{"formula": "Sc4GaAl2N7", "sg": "R3m", "xc": "PET-OMat-S+D3(BJ) (machine-learned potential)", "remark": "without LO-TO splitting", "highest zone-center phonon [cm⁻¹]": 710}
{"formula": "GaSb", "xc": "DFT (PBEsol)", "remark": "without LO-TO splitting", "highest zone-center phonon [cm⁻¹]": 220, "experimental value": "highest zone-centre phonon = 225.6 cm⁻¹ (zinc blende, Raman scattering)"}
{"formula": "PtZnSb2", "sg": "P-3m1", "xc": "SevenNet-0 (machine-learned potential)", "remark": "without LO-TO splitting", "highest zone-center phonon [cm⁻¹]": 228}
{"formula": "RuVO4", "sg": "P21/c", "xc": "SevenNet-0 (machine-learned potential)", "remark": "without LO-TO splitting", "highest zone-center phonon [cm⁻¹]": 511}
{"formula": "wurtzite BN", "case": "+1% equibiaxial strain in (10-10)", "xc": "DFT (PBEsol)", "remark": "without LO-TO splitting", "highest zone-center phonon [cm⁻¹]": 1104, "experimental value": "unstrained BN (hexagonal, P63/mmc): highest zone-centre phonon = 1370 cm⁻¹ (Lorentz oscillator parameters from literature infrared data)"}
{"formula": "NaHg2", "sg": "P6/mmm", "xc": "CHGNet 0.3.0 (machine-learned potential)", "remark": "without LO-TO splitting", "highest zone-center phonon [cm⁻¹]": 51}
{"formula": "NiAs-type BaO", "sg": "P6_3/mmc", "case": "-0.5% equibiaxial strain in (0001)", "xc": "DFT (r2SCAN)", "remark": "without LO-TO splitting", "highest zone-center phonon [cm⁻¹]": 435, "experimental value": "unstrained BaO (Fm-3m): highest zone-centre phonon = 146 cm⁻¹ (infrared TO mode)"}
{"formula": "AlAs", "case": "(001) plane strained biaxially by +1%, remaining dimensions unchanged", "xc": "DFT (PBE)", "remark": "without LO-TO splitting", "highest zone-center phonon [cm⁻¹]": 338, "experimental value": "unstrained AlAs (zinc blende, F-43m): highest zone-centre phonon = 363 cm⁻¹ (Raman)"}
{"formula": "LiIrAl2", "sg": "Fm-3m", "xc": "MACE-MPA-0 (machine-learned potential)", "remark": "without LO-TO splitting", "highest zone-center phonon [cm⁻¹]": 440}
{"formula": "ZrTaC2", "sg": "P4/mmm", "case": "+4.5% shear strain between [001] and [110]", "xc": "DFT (PBEsol)", "remark": "without LO-TO splitting", "highest zone-center phonon [cm⁻¹]": 640}
{"formula": "InSb", "case": "P = 4 GPa", "xc": "DFT (r2SCAN)", "remark": "without LO-TO splitting", "highest zone-center phonon [cm⁻¹]": 193, "experimental value": "InSb (F-43m) at ambient pressure: highest zone-centre phonon = 179.5 cm⁻¹ (300 K, THz-TDS and far-FTIR reflectivity)"}
{"formula": "Y2GaAlO6", "sg": "R3", "xc": "SevenNet-0+D3(BJ) (machine-learned potential)", "remark": "without LO-TO splitting", "highest zone-center phonon [cm⁻¹]": 712}